Simulation summary

[PBEsol+SOC] U4Te3O4 [I4/mmm]: net magnetization = 0.75 Bohr magnetons per atom
[optB88-vdW] Ni8Si [I4/mmm]: net magnetization = 0.25 Bohr magnetons per atom
[DFT-r2SCAN] MnNi2As [P4/mmm], -2.4% (001) biaxial strain: net magnetization = 0.04 Bohr magnetons per atom
[BEEF-vdW] PbCaFeN2 [C2/m]: net magnetization = 0.36 Bohr magnetons per atom
[DFT-r2SCAN] Ti4CoCu [P4/mmm], -1% (110) biaxial strain: net magnetization = 0.11 Bohr magnetons per atom
[DFT (LDA)] Y2Co2In [P4/mbm] (remark: doubtful): net magnetization = 0.05 Bohr magnetons per atom
[DFT-HSE06] CeRuSbO [P4/nmm], cell parameters taken from CeRuAsO: net magnetization = 0.25 Bohr magnetons per atom
[optB88-vdW+SOC] β-cobalt, AFM ↑↑↓↓: net magnetization = 0.00 Bohr magnetons per atom [measured: Co (cubic, Fm-3m): saturation moment per atom 1.745 μB (0 K, absolute saturation)]
[DFT-PBEsol] manganese tetraboride (MnB4) [Pnnm], uniaxial strain ∥ [100]: +2.25%, transverse dimensions constant: net magnetization = 0.10 Bohr magnetons per atom
[PBEsol+SOC] GdOCl [P4/nmm]: net magnetization = 2.32 Bohr magnetons per atom
[DFT-PBEsol] CoNi4 [R-3m]: net magnetization = 0.83 Bohr magnetons per atom
[HLE17] V2AgO6 [P-1], pressurized to 8 GPa: net magnetization = 0.02 Bohr magnetons per atom
[DFT (LDA)] Y2CoNi [P4/mmm]: net magnetization = 0.00 Bohr magnetons per atom
[DFT-r2SCAN] Cr3Al2B2 [Cmmm], -1% (001) biaxial strain (remark: not the ground state): net magnetization = 0.54 Bohr magnetons per atom
[SOGGA] Zn3PrBi2 [P-3m1], +2.4% biaxial strain in the (0001) plane: net magnetization = 0.42 Bohr magnetons per atom
[mTASK] FePd4Zn [P4/mmm] (remark: not the ground state): net magnetization = 0.00 Bohr magnetons per atom
[DFT-r2SCAN] LiLa2FeO6 [R-3] (remark: not the ground state): net magnetization = 0.30 Bohr magnetons per atom
[LDA+U] NdCuGa3 [I4mm]: net magnetization = 0.61 Bohr magnetons per atom
[DFT-PBEsol] FeNi9Zn2 [P4/mmm], at 2.5 GPa: net magnetization = 0.51 Bohr magnetons per atom
[TM] UPt [Cmcm], +2.4% (001) biaxial strain (remark: doubtful: a label or description may not fit the structure that was computed): net magnetization = 0.70 Bohr magnetons per atom [measured: unstrained UPt (CrB type, Cmcm): saturation moment per atom 0.113 μB]
[DFT-PBEsol] hematophanite (Pb4Fe3O8Cl), pressurized to 12 GPa: net magnetization = 0.66 Bohr magnetons per atom
[rev-vdW-DF2+SOC] MnAs2Se2 [P-3m1]: net magnetization = 0.43 Bohr magnetons per atom
[DFT-PBEsol] NiPd2 [C2/m], pressurized to 16 GPa: net magnetization = 0.45 Bohr magnetons per atom
[DFT-HSE06] GdTlS2 [R-3m]: net magnetization = 1.75 Bohr magnetons per atom
[DFT-r2SCAN] NaCrTe2 [R-3m]: net magnetization = 0.75 Bohr magnetons per atom [measured: NaCrTe2 (P-3m1): saturation moment per atom 0.65 μB (single crystal, in a saturating field, 2 K, SQUID magnetometry)]
[DFT-r2SCAN] TiCl3, sheet, +4% uniaxial strain along a shortest lattice vector: net magnetization = 0.25 Bohr magnetons per atom
[vdW-DF2] FeCu3C6N6 [P-31m], -1.5% (11-20) biaxial strain: net magnetization = 0.06 Bohr magnetons per atom
[DFT-PBEsol] MnFeGe2 [P4/mmm], -2.25% biaxial strain in the (100) plane: net magnetization = 0.16 Bohr magnetons per atom
[DFT-HSE06] SrCuMnGe2 [I-4m2], ε_[001] = +1%, uniaxial: net magnetization = 0.83 Bohr magnetons per atom
[BEEF-vdW] Mn3Pd5 [P2/m]: net magnetization = 0.00 Bohr magnetons per atom
[BEEF-vdW] Fe5Pt3 [P4/mmm]: net magnetization = 1.85 Bohr magnetons per atom
[DFT-r2SCAN] Ru3Co [Imm2]: net magnetization = 0.33 Bohr magnetons per atom